CaMgMn2Bi4 [No. 25], at 6 gigapascals / LDA / calculated band gap Eg: 0.0 eV
ZrWSn2S8 [C2/m], +2.25% shear strain between [010] and [001] / PBEsol / calculated band gap Eg: 0.0 eV
MgCdMn2O4 [Pm] / PBE / calculated band gap Eg: 0.0 eV
PtPdNi2 [No. 160], cell parameters taken from FePdNi2 / LDA / calculated band gap Eg: 0.0 eV
HfGeO4 [No. 65], biaxially strained by -2.4% in the (010) plane, cell otherwise fixed / HSE06@PBE / calculated band gap Eg: 3.8 eV
TiSiO4 [No. 65], cell parameters taken from SnSiO4 / HSE06 / calculated band gap Eg: 2.5 eV
YScO3 [No. 156], cell parameters taken from InScO3 / GW (G₀W₀@PBE) / calculated band gap Eg: 5.9 eV; vs experimental value: YScO3 (amorphous): band gap 6.0 eV (film)
LuTaO4 [No. 115], at 10 gigapascals / HSE06@PBE / calculated band gap Eg: 4.5 eV
cubic SrZrO3 [No. 221] / WC / calculated band gap Eg: 3.2 eV
MnS2 [Pa-3], on the lattice of MnSe2 / HSE06 / calculated band gap Eg: 0.0 eV; vs experimental value: unstrained MnS2 (Pa-3): band gap 2.0 eV (approximate value quoted from Zhou et al.)
In4Se3S [No. 221], ε_[111] = +3%, uniaxial / r²SCAN / calculated band gap Eg: 0.0 eV
InGaAl2P4 [No. 6], +2.25% shear, axes [001] and [100] / PBE / calculated band gap Eg: 1.3 eV
Cd3SeTe2 [No. 156], ε_[1-100] = +0.5%, uniaxial / PBE0@PBE / calculated band gap Eg: 1.6 eV
HfTiO4 [No. 26], (100) in-plane biaxial strain of -1.5% / HSE06 / calculated band gap Eg: 4.3 eV; vs experimental value: HfTiO4 (orthorhombic, Pbcn): optical gap 3.42 eV (film, as deposited, indirect allowed transition, XPS Hf:Ti 0.48:0.52, optical absorption)
Y2ScAsN4 [No. 25], at 4 gigapascals / HSEsol (remark: doubtful: the step to a band edge, which was taken from another method's bands, may not hold here) / calculated band gap Eg: 0.5 eV
HfGe3O8 [No. 111] / HSE06 / calculated band gap Eg: 3.5 eV